Calculated properties

compound, space group, system, measured, method, volume [Å³ per atom]
scandium tantalate, P-4m2, pressurized to 10 GPa, -, DFT-LDA, 10
ThCr2Si2-type LaCo2Si2, I4/mmm, -, volume = 16.27 Å³/atom (diffraction), DFT (PBE), 16
ordered InP0.875As0.125, Fmm2, (001) in-plane biaxial strain of -1%, -, DFT (PBEsol), 26
K2MgHfO4, C2/m, -, -, PET-OMat-S (machine-learned potential), 14